Within optB86b-vdW, Mn3N [P6_322, #182] (remark: not the ground state) is found to have a density of states within about 0.2 eV of the Fermi level of 1.281 states/eV per atom, a spin polarisation near the Fermi level of 18.70 % and a largest spin moment on one atom of 0.909 μB.
Within HSE06, NbSnSe2 [P-6m2] is found to have a density of states within about 0.4 eV of the Fermi level of 0.360 states/eV per atom and a highest zone-centre vibration of the computed cell of 336.2 cm⁻¹.
Ti2RhPtAl2 [P-6m2, #187] was studied in r2SCAN, where its elastic constant C33 equals 236.6 GPa, its elastic constant C44 equals 16.96 GPa, its Poisson's ratio (Hill average) equals 0.385, its longitudinal speed of sound in a polycrystal equals 5.237 km/s, its transverse speed of sound in a polycrystal equals 2.265 km/s and its elastic Debye temperature equals 309.5 K.
Within PBEsol+DMFT, ordered RhCd0.5Hg1.5 [Cmmm, #65] is found to have a largest lasting moment of a d shell in the paramagnet of 0.043 μB, a largest instantaneous moment of a d shell of 1.065 μB and a mass enhancement of the quasiparticles of 1.139.
Sc2GaAl3P6 [P31m, #157] was studied in LDA, where its calculated band gap equals 1.5 eV.
Pb2Sn2SeTe3 [R3m, #160] (-1% biaxial strain parallel to (0001)) was studied in PBEsol0, where its volume equals 31 Å³ per atom.
ordered Ge0.25Si0.75 [Pmn2_1, #31] was studied in PBEsol (remark: without LO-TO splitting), where its highest zone-center phonon equals 494 cm⁻¹. In the lab, Ge0.25Si0.75 (diamond-type random alloy, Fd-3m) shows a highest zone-centre phonon of 502 cm⁻¹ (film, 300 K, Raman scattering).
Within PBEsol, RbCeS2 [R-3m, #166] (uniaxial strain ε = +2.4% along [1-100]) (remark: without LO-TO splitting) is found to have a highest zone-center phonon of 238 cm⁻¹.